First-principles data

Mo₃Mn₂FeB (Fd3̄m, No. 227) was studied in PBE, where its maximum local spin moment equals 0.980 Bohr magnetons.
ordered Sn₀.₅Ge₀.₁₂₅Si₀.₃₇₅ (R3m, No. 160) ((0001) biaxial strain, ε = -1%) was studied in GFN1-xTB (tight binding), where its strain energy per atom equals 1.400 meV per atom and its average in-plane normal stress (+ tensile, − compressive) equals -0.555 GPa.
ordered SnSi₁.₅Ge₀.₅C₂ (R3m, No. 160) was studied in rev-vdW-DF2, where its density of electronic states g(E) within roughly 0.2 eV on either side of the Fermi level equals 0.189 states/eV per atom.
Within PET-OMat-S (machine-learned potential), ordered Si₀.₅Ge₀.₅ (P3m1, No. 156) is found to have a polycrystalline shear modulus in the Voigt-Reuss-Hill approximation of 52.76 GPa, a polycrystalline Young's modulus (Hill) of 127.3 GPa, a C11 of 147.0 GPa, a C12 of 42.23 GPa, a C13 of 26.73 GPa and a C33 of 165.5 GPa.
BiScO3 (P4mm) was studied in rev-vdW-DF2, where its V/N equals 14 Å³/atom. Experimentally, BiScO3 (C2) has a volume of 13.73 Å³/atom (diffraction).
ordered Zn₂Sn₀.₅Si₀.₅O₄ (F4̄3m, No. 216) was studied in PBE, where its calculated band gap E_g equals 1.2 eV.
Within r2SCAN, manganese telluride (Fm3̄m, No. 225) (P = 3 GPa) (remark: doubtful: it includes the strain energy of another functional's geometry) is found to have an enthalpy relative to the zinc-blende phase of -51.87 meV per atom.
A two-dimensional crystal of manganese phosphorus trisulfide was studied in HSEsol (remark: not the ground state), where its maximum local spin moment equals 4.498 Bohr magnetons.
In2GaP2As (Imm2) was studied in MACE-MPA-0 (machine-learned potential), where its ΔH_f equals -0.3 eV/atom.
Within MACE-MPA-0 (machine-learned potential), ordered In₀.₂₅Ga₀.₇₅N (P3m1, No. 156) is found to have a V/N of 13 Å³/atom.
Sc₂GaN₃ (I4/mmm, No. 139) was studied in PET-OMat-S (machine-learned potential), where its polycrystalline shear modulus in the Voigt-Reuss-Hill approximation equals 129.9 GPa, its polycrystalline Young's modulus (Hill) equals 316.9 GPa, its C11 equals 375.2 GPa, its C12 equals 49.96 GPa, its C13 equals 131.4 GPa and its C33 equals 322.7 GPa.
trigonal tellurium (P3₁21, No. 152) was studied in SevenNet-0 (machine-learned potential) (remark: doubtful: it relaxed to a cell whose proportions differ from the given one's by over 8%), where its V/N equals 33 Å³/atom. As measured, it has a volume of 34.00 Å³/atom (diffraction).